Simulation summary

Compound  Symmetry  System  Method  Remark  Result  expt.
CuAu-ordered AlGaN$_{2}$  -  +1.5% uniaxial deformation along [001]  GW (G0W0@PBE)  -  calculated VBM–CBM gap 4.03 eV  -
cobalt nickel silicide Co$_{3}$NiSi$_{8}$  No. 12  -0.5% uniaxial deformation along [010]  r2SCAN  -  mean atomic volume 12.5 Å^3/atom  -
intermetallic Ru$_{3}$Cu  No. 25  -  PET-OMAD-S (machine-learned potential)  -  ΔE$_{f}$ 0.24 eV atom⁻¹  -
calcium titanium platinum oxide Ca$_{2}$TiPtO$_{6}$  No. 12  biaxial ε$_{∥}$ = +1%, (010) plane  PBEsol  -  electron effective mass m* 0.83 m0  -
intermetallic RhCo  No. 227  -  PBEsol  -  magnetization M 1.07 μ_B/atom  -
bismuth(III) sulfide (Bi$_{2}$S$_{3}$)  -  2D form, +1% in-plane biaxial strain  r2SCAN  -  electron affinity (EA) 5.38 eV  -
ruthenium nickel germanide RuNiGe$_{2}$  No. 123  biaxial ε$_{∥}$ = -1.5%, (001) plane  WC  -  density of states N(E) averaged over approximately E$_{F}$ ± 0.2 eV 0.483 states/eV per atom  -
Pd$_{2}$BaPGe  No. 99  -  PBEsol  -  density of states N(E) averaged over approximately E$_{F}$ ± 0.2 eV 0.439 states/eV per atom; Voigt–Reuss–Hill shear modulus 44.73 GPa; Hill-averaged Young's modulus 114.8 GPa; single-crystal elastic constant C11 151.4 GPa; single-crystal elastic constant C12 60.54 GPa; single-crystal elastic constant C13 60.75 GPa  -
zirconium indium telluride Zr$_{2}$InTe$_{3}$  No. 164  -  PET-OMat-S (machine-learned potential)  without LO-TO splitting  highest Γ-point phonon frequency 189 cm⁻¹  -
CuSbS2  Pnma  +1% uniaxial strain along [001]  RPBE  -  mean atomic volume 22.4 Å^3/atom  unstrained CuSbS2 (Pnma): volume 20.69 Å³/atom (diffraction)
B$_{4}$AlSbAs$_{4}$  No. 8  +1.5% [010]/[001] shear strain  WC  doubtful  electron effective mass m* 0.45 m0  -
rubidium gold antimonide Rb$_{5}$AuSb$_{2}$  No. 166  in the K$_{5}$AuSb$_{2}$ lattice  HSE06@PBE  -  calculated smallest valence-to-conduction band gap at the same k-point 1.852 eV  -
hafnium titanium molybdenum nitride HfTi$_{2}$MoN$_{4}$  No. 156  at 4.5 GPa  PBE  -  density of states N(E) averaged over approximately E$_{F}$ ± 0.2 eV 0.574 states/eV per atom  -
Pd$_{2}$BaPAs  No. 123  -  LDA  doubtful  density of states N(E) averaged over approximately E$_{F}$ ± 0.2 eV 0.432 states/eV per atom  -
Mg4SnSiO8  P3m1  -  PBEsol  -  ΔE$_{f}$ -2.51 eV atom⁻¹  -
Pb$_{4}$CCl$_{4}$  No. 139  -  PBEsol  -  mean atomic volume 24.3 Å^3/atom  -
AlGaNSb  No. 26  -  PET-OMat-S (machine-learned potential)  without LO-TO splitting  highest Γ-point phonon frequency 647 cm⁻¹  -
magnesium zinc oxide MgZnO$_{2}$  No. 6  -  r2SCAN  -  unit-cell edge length a 4.542 Å; unit-cell edge length b 3.230 Å; c 9.666 Å; density 4.274 g/cm3; mean distance to the closest neighbouring atom 1.966 Å; cell angle beta (conventional cell) 90.00 °  -
rock-salt HfN  Fm-3m  -  SevenNet-0 (machine-learned potential)  -  longitudinal sound velocity v$_{l}$ (polycrystalline) 5.438 km/s; polycrystalline shear wave velocity 2.610 km/s; θ$_{D}$^el 385.1 K  Debye temperature 421 K (calorimetric)
intermetallic MnFeNi$_{6}$  No. 123  -  PET-OMat-S (machine-learned potential)  -  mean atomic volume 11.2 Å^3/atom  -
orthorhombic tridymite (SiO2)  C2221  +1% biaxial strain in the (001) plane  PBE  doubtful  reciprocal of the direction-averaged inverse hole effective mass 2.436 m0  -
GeSi5N8  Pm  -  GFN1-xTB (tight binding)  -  reciprocal of the direction-averaged inverse hole effective mass 1.834 m0  -
Ta2SbVO10  Pm  at 5 GPa  LDA  -  longest O–neighbour distance in the first coordination sphere 2.154 Å; relative change in volume ΔV/V$_{0}$ -2.407 %  -
BTO (BaTiO$_{3}$)  No. 6  biaxial ε$_{∥}$ = +1.5%, (001) plane  rigid-ion Morse (force field)  doubtful  total energy per atom referenced to zero strain 3.570 meV/atom; average in-plane normal stress (+ tensile, − compressive) 2.925 GPa  -
Ru  Fm-3m  -  PBE  doubtful  average electron speed at the Fermi level 6.661 10⁵ m/s  -
SnZrSrBaO$_{6}$  No. 47  -  HSE03  -  calculated VBM–CBM gap 4.99 eV  -
potassium bismuth hafnium oxide KBiHf$_{2}$O$_{6}$  No. 25  -  PBE  -  electron effective mass m* 1.32 m0  -
Ga$_{4}$PAs$_{3}$  No. 121  biaxial ε$_{∥}$ = -4.5%, (001) plane  PBE  -  reciprocal of the direction-averaged inverse hole effective mass 0.104 m0; total energy per atom referenced to zero strain 36.95 meV/atom; average in-plane normal stress (+ tensile, − compressive) -5.974 GPa  -
Cd$_{2}$SSe  No. 156  at 1.5 GPa  PBEsol  -  lowest ω$_{opt}$(Γ) (< 0 if imaginary) 35.66 cm⁻¹  -
lead tin telluride Pb$_{4}$SnTe$_{5}$  No. 139  -  PET-MAD-S 1.6 (machine-learned potential)  -  Voigt–Reuss–Hill shear modulus 20.25 GPa; Hill-averaged Young's modulus 51.72 GPa; single-crystal elastic constant C11 65.42 GPa; single-crystal elastic constant C12 45.10 GPa; single-crystal elastic constant C13 5.38 GPa; single-crystal elastic constant C33 105.1 GPa  -
Pt$_{6}$GeSi$_{2}$  No. 157  -  PBEsol  -  mean atomic volume 14.7 Å^3/atom  -
NaLiW2O4  C2/m  +1.5% uniaxial strain along [010]  PBEsol  -  unit-cell edge length a 11.20 Å; unit-cell edge length b 2.861 Å; c 5.055 Å; density 9.547 g/cm3; mean distance to the closest neighbouring atom 2.108 Å; minimum first-shell distance around W 2.090 Å  -